DFT results

cubic Ru4Sr3Ge4(110) (space group I-43m); r2SCAN; work function 2.67 eV
orthorhombic Y2SbSe (space group Pmmn); r2SCAN (remark: 100% if the elements aren't told apart); dominant facet family's share of the equilibrium crystal shape (ECS) area 66 %
monoclinic Fe2Bi5O12 (space group C2/m); HSE06; computed bandgap energy 0.17 eV
tetragonal Li2KSbS4 (space group I-42m); DD-RSH-CAM; computed DD-RSH-CAM band gap 4.31 eV
rhombohedral InSiTe3 (space group R-3); r²SCAN+rVV10; density 5.56 g/cm³; formation energy with respect to competing phases -38 meV atom⁻¹; energy of cohesion 3.27 eV per atom
hexagonal CrNi2Te3 (space group P63/mmc); r²SCAN+rVV10; cell volume per atom 19.8 Å³/atom
rhombohedral W8Ti (space group R-3), slab: large; r2SCAN; H2O adsorption energy (r2SCAN) -0.85 eV; NH3 adsorption energy (r2SCAN) -1.12 eV; adsorption energy of H2O relative to that of NH3 at the r²SCAN level 0.262 eV
orthorhombic AlNb3 (space group Cmcm); r2SCAN; formation energy per atom -0.23 eV per atom; vs measured: AlNb3 (Pm-3n): formation enthalpy -77 kJ/mol (powder, 298 K, Knudsen effusion vapour pressure)
ZrRu2 (space group P63/mmc); r2SCAN; cell volume per atom 16.4 Å³/atom; vs measured: volume 16.23 Å³/atom (diffraction)
rhombohedral NiSnB2O6 (space group R-3); HSE06 (remark: the magnetic order is undecided); magnetization M 0.00 Bohr magnetons per atom
trigonal PtK2C2(10-10) (space group P-3m1); r²SCAN+rVV10; surface energy per unit area 0.36 J/m2
Cu4CdZnSi2S8 (space group P-42m); HSE06; computed bandgap energy 2.40 eV